| formula | symmetry | case | method | remark | V/N [Å^3/atom] | expt. |
|---|---|---|---|---|---|---|
| Pb2HfTiO6 | P4/mmm | - | PBE+rVV10L | - | 13 | - |
| Si2CGe | Pm | at a pressure of 3 GPa | GFN1-xTB (tight binding) | - | 16 | - |
| LaLi2Al3 | P6/mmm | - | MACE-MPA-0 (machine-learned potential) | - | 19 | - |
| Sn3Sb2 | Pn-3m | - | DFT (PBE) | - | 38 | - |
| CdZnSe2 | Cm | -2.4% biaxial strain in the (001) plane | Stillinger-Weber (force field) | - | 24 | - |
| HfTi3Si4 | Pmmm | biaxially strained by +1.5% in the (001) plane | DFT (PBEsol) | - | 15 | - |
| SiSn | Pm-3m | - | PET-OMat-S (machine-learned potential) | - | 22 | - |
| Ba2MgIrO6 | Fm-3m | - | DFT (PBE) | not the ground state | 14 | - |
| Mo | Fm-3m | - | spline MEAM (force field) | - | 15 | Mo (Im-3m): volume = 15.59 Å³/atom (diffraction) |
| ScCoSi | Pnma | -2.25% uniaxial strain along [100] | DFT (PBEsol) | - | 14 | - |
| InAl2N3 | Cm | biaxially strained by -1.6% in the (100) plane | DFT (PBE) | - | 12 | - |
| HfTiSe4 | Cmmm | uniaxial [100] strain of +3% | r2SCAN meta-GGA | - | 25 | - |
| La5AgPb3 | P63/mcm | +0.8% biaxial strain in the (10-10) plane | DFT (PBE) | - | 33 | - |
| TaWSSe3 | P3m1 | uniaxial [11-20] strain of -2% | PBE+D3(BJ) | - | 20 | - |
| Y2In3N5 | I4/mmm | - | DFT (PBEsol) | - | 13 | - |
| Mg2BrCl3 | Pm | - | MACE-MPA-0+D3(BJ) (machine-learned potential) | - | 23 | - |
| CdSc2S4 | Fd-3m | - | PET-OMat-S (machine-learned potential) | - | 23 | - |
| KBiO2 | R-3m | - | r2SCAN meta-GGA | - | 17 | KBiO2 (C2/c): volume = 18.92 Å³/atom (diffraction) |
| ZrGeSi4N8 | R3m | - | GFN1-xTB (tight binding) | - | 10 | - |
| SnSi2O6 | C2 | at a pressure of 6 GPa | r2SCAN meta-GGA | - | 12 | - |
| La2BiAlO6 | P4/mmm | - | MACE-MPA-0 (machine-learned potential) | - | 14 | - |
| Hf3Ni4 | R-3 | - | PET-OMat-S (machine-learned potential) | - | 15 | - |
| Ag3Pt | Pm-3m | - | r2SCAN meta-GGA | - | 17 | - |
| PtNi3Si4 | R3 | - | SevenNet-0 (machine-learned potential) | - | 12 | - |